Simulation summary

HSE06 hybrid DFT run on CoPtF6 (P-31c) finished: calculated smallest direct band-gap energy Eg,dir = 3.42 eV, calculated band gap including spin-orbit coupling = 3.30 eV
HSE06 hybrid DFT run on Sr2Sb2O2S3 (C2/m) finished: calculated smallest direct band-gap energy Eg,dir = 1.75 eV, calculated band gap including spin-orbit coupling = 1.59 eV, calculated direct band gap with SOC = 1.70 eV; vs experiment: Sr2Sb2O2S3 (P21/c): band gap 2.44 eV (powder, diffuse reflectance)
HSE06 hybrid DFT run on C10H9AgF3N3O3S (P-1) finished: calculated smallest direct band-gap energy Eg,dir = 4.78 eV, calculated band gap including spin-orbit coupling = 4.74 eV
HSE06 hybrid DFT run on monoclinic SiICl2 (#12) finished: calculated smallest direct band-gap energy Eg,dir = 4.72 eV, calculated band gap including spin-orbit coupling = 4.43 eV, calculated direct band gap with SOC = 4.60 eV
HSE06 hybrid DFT run on tetragonal LaCu2O4 (#88) finished: calculated smallest direct band-gap energy Eg,dir = 1.77 eV
GW (G₀W₀@r2SCAN) run on ZnS (P3m1) finished: calculated smallest direct band-gap energy Eg,dir = 3.70 eV, QP weight at the VBM = 0.78, renormalisation factor Z at the conduction-band minimum = 0.82, calculated band gap including spin-orbit coupling = 3.68 eV, calculated direct band gap with SOC = 3.68 eV; vs experiment: ZnS (cubic, F-43m): band gap 3.8 eV (single crystal); ZnS (phase not stated): band gap 3.6 eV (bulk)
HSE06 hybrid DFT run on trigonal Na6OTe2 (#164) finished: calculated smallest direct band-gap energy Eg,dir = 2.41 eV, calculated band gap including spin-orbit coupling = 2.18 eV, calculated direct band gap with SOC = 2.22 eV
HSE06 hybrid DFT run on Li2Cd2TeO6 (C2/m) finished: calculated smallest direct band-gap energy Eg,dir = 3.68 eV, calculated band gap including spin-orbit coupling = 3.40 eV, calculated direct band gap with SOC = 3.68 eV
HSE06 hybrid DFT run on monoclinic CuCrZrS4 (#10) finished: calculated smallest direct band-gap energy Eg,dir = 0.90 eV
HSE06 hybrid DFT run on Co2Fe3Ti(PO4)6 (R3) finished: calculated smallest direct band-gap energy Eg,dir = 1.43 eV
HSE06 hybrid DFT run on BaTi2F10 (C2/c) finished: calculated smallest direct band-gap energy Eg,dir = 6.20 eV, calculated band gap including spin-orbit coupling = 6.20 eV
HSE06 hybrid DFT run on trigonal Hg2MnTe3 (#156) finished: calculated smallest direct band-gap energy Eg,dir = 0.71 eV
HSE06 hybrid DFT run on monoclinic Ba2Ce(CO3)3F (#11) finished: calculated smallest direct band-gap energy Eg,dir = 4.75 eV
GW (G₀W₀@r2SCAN) run on LaVO4 (P21/c) finished: calculated smallest direct band-gap energy Eg,dir = 5.84 eV, QP weight at the VBM = 0.75, renormalisation factor Z at the conduction-band minimum = 0.75, calculated band gap including spin-orbit coupling = 5.72 eV, calculated direct band gap with SOC = 5.84 eV; vs experiment: band gap 3.5 eV (monoclinic monazite, powder)
HSE06 hybrid DFT run on triclinic C20H10La2O18 (#2) finished: calculated smallest direct band-gap energy Eg,dir = 3.82 eV, calculated band gap including spin-orbit coupling = 3.82 eV
HSE06 hybrid DFT run on RbTl(CO3)2 (C2/c) finished: calculated smallest direct band-gap energy Eg,dir = 3.72 eV, calculated band gap including spin-orbit coupling = 3.32 eV, calculated direct band gap with SOC = 3.74 eV
HSE06 hybrid DFT run on CuSeO4 (C2221) finished: calculated smallest direct band-gap energy Eg,dir = 3.88 eV
HSE06 hybrid DFT run on TlCaVF6 (Imma) finished: calculated smallest direct band-gap energy Eg,dir = 3.68 eV, calculated band gap including spin-orbit coupling = 3.60 eV
HSE06 hybrid DFT run on YAcNpO6 (P-31c) finished: calculated smallest direct band-gap energy Eg,dir = 3.98 eV
r2SCAN+U run on orthorhombic NaMgCo2F8 (#65) finished: calculated smallest direct band-gap energy Eg,dir = 0.19 eV
HSE06 hybrid DFT run on YSnF7 (P21/c) finished: calculated smallest direct band-gap energy Eg,dir = 7.67 eV, calculated band gap including spin-orbit coupling = 7.67 eV, calculated direct band gap with SOC = 7.67 eV
HSE06 hybrid DFT run on Mn3Sn3Te2O16 (Cm) finished: calculated smallest direct band-gap energy Eg,dir = 1.48 eV, calculated band gap including spin-orbit coupling = 1.44 eV
HSE06 hybrid DFT run on monoclinic Ca3Cu2Si4O14 (#15) finished: calculated smallest direct band-gap energy Eg,dir = 2.35 eV
r2SCAN meta-GGA run on half-Heusler ScPdSb finished: calculated smallest direct band-gap energy Eg,dir = 1.23 eV, calculated band gap including spin-orbit coupling = 0.27 eV; vs experiment: band gap 0.23 eV